* Ba-Cu-Ga compound BaCuGa3 [I4mm, #107]: PET-OMat-S (machine-learned potential) (remark: without LO-TO splitting) highest phonon wavenumber at q = 0 (without LO–TO splitting) 163 cm-1
* In2GaPAs2 [P3m1, #156]: HSE06 average electron effective mass 0.05 m_e
* niobium nickel silicide NbNiSi2 [P4/nmm, #129]: HSE12s calculated band gap 0.00 eV
* BaHfSb2O8 [C2/m, #12]: MACE-MPA-0 (machine-learned potential) mean atomic volume 18.2 Å^3/atom
* InGa2B2P5 [R3m]: r²SCAN (remark: without LO-TO splitting) highest phonon wavenumber at q = 0 (without LO–TO splitting) 732 cm-1
* In2AlAsSb2 [P3m1], +1% biaxial strain in the (0001) plane: LC-ωPBE calculated band gap 4.57 eV
* TiNi2Si2 [P4/mbm]: LAK average DOS within approximately ±0.2 eV of the Fermi level 0.541 states/eV per atom, spin polarization near the Fermi level -3.52 %, highest spin magnetic moment among all atomic sites 0.214 Bohr magnetons
* tungsten diarsenide [C2/m, #12], +1% equibiaxial strain in (001), other strain components zero: HSE06 calculated band gap 0.00 eV
* Cd5SnS4Te2 [P3m1], on the lattice of Cd5ZnS4Te2: r²SCAN (remark: without LO-TO splitting) highest phonon wavenumber at q = 0 (without LO–TO splitting) 310 cm-1
* Ag-Au-Sn compound Ag2Au2Sn [Cm, #8]: MACE-MPA-0 (machine-learned potential) formation energy -0.07 eV per atom
* SbSI [C2/m]: MACE-MPA-0+D3(BJ) (machine-learned potential) (remark: without LO-TO splitting) highest phonon wavenumber at q = 0 (without LO–TO splitting) 307 cm-1
* Hf3Sn [Pm-3n], on the lattice of Nb3Sn: WC average DOS within approximately ±0.2 eV of the Fermi level 1.080 states/eV per atom
* ZnGa2SiN4 [Pmm2, #25]: PET-OMat-S (machine-learned potential) formation energy -0.58 eV per atom
* Ga4PN2Sb [Pm, #6]: PBEsol (remark: doubtful: it relaxed to a cell whose proportions differ from the given one's by over 8%) wavenumber of the lowest-lying optical phonon at the Brillouin zone centre (negative if imaginary) 63.43 cm-1
* calcium silver arsenide CaAgAs [I4/mmm, #139], with the lattice vectors of CaLiAs: PBEsol (remark: without LO-TO splitting) highest phonon wavenumber at q = 0 (without LO–TO splitting) 207 cm-1
* chalcopyrite CuAlSe2 [I-42d], +1.5% uniaxial strain along [110]: r²SCAN E_strained − E_unstrained 1.263 meV/atom, σ_uniaxial (tensile > 0) 1.241 GPa
* yttrium indium gallium nitride Y2In2GaN5 [R-3m, #166]: HSE06 calculated minimum direct band gap 2.383 eV
* B2 CoFe [Pm-3m], +1.2% biaxial strain in the (110) plane: MACE-MPA-0 (machine-learned potential) mean atomic volume 11.8 Å^3/atom; vs observed: unstrained CoFe (Pm-3m): volume = 11.66 Å³/atom (diffraction)
* K2N2Cl [C2/m, #12]: vdW-DF3-opt2 mean atomic volume 22.7 Å^3/atom
* ordered In0.5Al0.5MoO4 [P-3m1, #164]: BLYP formation energy -2.31 eV per atom
* iron monoboride [Cmcm, #63], applied [100]–[001] shear of +6.75%: r²SCAN wavenumber of the lowest-lying optical phonon at the Brillouin zone centre (negative if imaginary) 216.6 cm-1
* RuAuO3 [Pmmm]: PBEsol mean atomic volume 11.7 Å^3/atom
* BeHgZnS3 [Imm2], +1.5% biaxial strain in the (100) plane: r²SCAN wavenumber of the lowest-lying optical phonon at the Brillouin zone centre (negative if imaginary) 32.75 cm-1, average ε∞ 6.308, direction-averaged n(0) 2.512
* potassium lanthanum tin fluoride KLaSnF6 [P3, #143]: RS-DDH calculated band gap 6.66 eV